Simulation summary

Calculations on HfIr in #123 with TPSS yield a V/N of 17.2 Å³ per atom. With MACE-MPA-0 (machine-learned potential), we obtain for CaGeN in #129 an elastic constant C44 of 27.90 GPa, a ν_VRH of 0.276, a polycrystalline longitudinal sound velocity of 5.570 km s⁻¹, a S-wave velocity of the polycrystalline material of 3.100 km s⁻¹ and a θD^el of 407.8 K. Measurements on TiAu2 (I4/mmm) find a volume of 16.74 Å³/atom (diffraction). With PET-OMat-S (machine-learned potential), we obtain for TiAu2 in #191 a V/N of 17.3 Å³ per atom. Calculations on CoNiGa2 in #123 (superlattice, 1/1 stacking) with PBEsol yield a density of states within about 0.4 eV of the Fermi energy of 0.518 states/eV per atom. Calculations on YLuAg2Te4 in P-3m1 (1 + 1 superlattice) with TASK yield a hole effective mass mh* harmonically averaged over directions of 0.277 mₑ. Calculations on CoPdNi2 in R-3m with BEEF-vdW yield a net magnetic moment μ of 0.81 μB/atom. With PBEsol, we obtain for ordered Ta0.5Nb0.5Pd3 in #25 (superlattice, 1/1 stacking) a density of states within about 0.4 eV of the Fermi energy of 0.551 states/eV per atom. With PBEsol, we obtain for Zr6CdIn in Pm-3 (1 + 1 superlattice) (remark: doubtful: the average over energy may be far from the value at the Fermi level itself, and can even change the other way) a density of states within about 0.4 eV of the Fermi energy of 0.926 states/eV per atom. Calculations on VCo3 in #221 with PBEsol yield an enthalpy of formation of -0.22 eV per atom. Calculations on RuInSn in #127 (superlattice, 1/1 stacking) with r²SCAN yield a computed Eg of 0.00 eV. With r²SCAN, we obtain for Hf2Ir3 in I4/mmm a crystallographic density Dx of 18.35 g/cm^3, a mean nearest-neighbour distance of 2.714 Å, a length of lattice vector a of 3.319 Å and an avg. distance from Ir to its 14 NNs of 2.995 Å. Calculations on ordered CsTe0.5Se0.5S2 in #1 with PET-OMAD-S (machine-learned potential) yield a θD^el of 134.4 K. With RPA@r2SCAN, we obtain for TiNi2Ge2 in #139 an enthalpy of formation of -0.34 eV per atom. Calculations on Cu2AuGaS4 in I-42m with TASK yield a computed Eg of 0.00 eV. With optPBE-vdW, we obtain for RhSnPb in #64 (superlattice, 1/1 stacking) (remark: doubtful: it includes the strain energy of another functional's geometry) an enthalpy of formation of -0.17 eV per atom. Calculations on HfZrB4 in P6/mmm (1 + 1 superlattice) with LDA yield a bulk modulus B0 of 272 GPa. With r²SCAN, we obtain for Na2TiCrSe4 in #10 an enthalpy of formation of -1.24 eV per atom. With GFN1-xTB (tight binding), we obtain for NbWS4 in #166 (superlattice, 2/2 stacking) a density of states within about 0.4 eV of the Fermi energy of 0.674 states/eV per atom. With optB88-vdW, we obtain for ordered TiTa0.5Nb0.5 in #25 (superlattice, 1/1 stacking) a density of states within about 0.4 eV of the Fermi energy of 1.476 states/eV per atom. With PET-MAD-S 1.6 (machine-learned potential), we obtain for ordered ZrSi0.5Ge1.5 in #38 an enthalpy of formation of -0.33 eV per atom. Calculations on ordered Cd0.5Hg0.5As2 in #22 with PET-OMAD-S (machine-learned potential) yield an isotropic shear modulus μ (Hill approximation) of 17.08 GPa, an aggregate Young's modulus Y (VRH) of 44.80 GPa, a ν_VRH of 0.311, a polycrystalline longitudinal sound velocity of 3.037 km s⁻¹, a S-wave velocity of the polycrystalline material of 1.589 km s⁻¹ and a θD^el of 180.8 K. Calculations on K2Na2PoTe in P4mm (1 + 1 superlattice) with sX-LDA yield an onset of the high-absorption region (α ≥ 10/μm) of 2.953 eV, a reflectance at 589 nm of 17.63 %, a n at 589 nm of 2.435, an imaginary refractive index (589 nm) of 0.163, a n at 193 nm of 1.051 and an imaginary refractive index (193 nm) of 1.556. With LDA, we obtain for AuPO2 in #6 (remark: doubtful: it relaxed to a cell whose proportions differ from the given one's by over 8%) an enthalpy of formation of -1.32 eV per atom. Calculations on Rh4CuAl3 in #47 with r²SCAN yield a length of lattice vector a of 2.971 Å, a unit-cell parameter b of 4.194 Å, a unit-cell parameter c of 8.389 Å, a crystallographic density Dx of 8.834 g/cm^3, a mean nearest-neighbour distance of 2.542 Å and an avg. distance from Rh to its 8 NNs of 2.570 Å.